Simulation summary

Formula	Symmetry	System	experiment	Functional	Result
Ni2Ga	P63/mmc	(10-12) surface, no spin	-	DFT-r2SCAN	specific surface energy 1.8 J m⁻²
TlYS2	R-3m	-	-	DFT-HSE06	calculated bandgap energy 2.0 eV
plumbous oxide	P4/nmm	-	-	derived from AFQMC on cohesion (with the RPA's size correction)	electron correlation contribution to the cohesive energy 2.34 eV per atom
Ba3Si2As4	C2/c	-	volume 30.00 Å³/atom (diffraction)	DFT-r2SCAN	atomic volume 31 Å3/atom
LaCrSe3	Pnma	-	-	DFT-r2SCAN	E_f -1.6 eV per atom
SrH2Cl4	Fddd	-	-	r2SCAN+rVV10	atomic volume 22 Å3/atom
BiScO4	Cmmm	-	-	a learned potential, at 300 K with vibrations, on a structure that the potential relaxed and DFT didn't	volume at 300 K from a machine-learned potential including vibrational effects 12.68 Å3/atom
K6MgTe4	P63mc	-	-	r2SCAN+rVV10	density 2.95 g/cm3; ΔE vs. competing phases -27 meV atom⁻¹; E_coh 2.82 eV per atom
Au2MnAl	Fm-3m	-	-	DFT-r2SCAN	density 12.25 g/cm3; ΔE vs. competing phases 16 meV atom⁻¹; E_coh 3.78 eV per atom; D(EF) 0.36 per eV per atom
RbKS	Pnma	-	-	derived from AFQMC on cohesion (with the RPA's size correction)	electron correlation contribution to the cohesive energy 1.04 eV per atom
Be2GeSiP4	I-4	-	-	DFT-r2SCAN	atomic volume 17 Å3/atom
B18H16S2	P21/c	-	-	DFT-HSE06	calculated bandgap energy 5.2 eV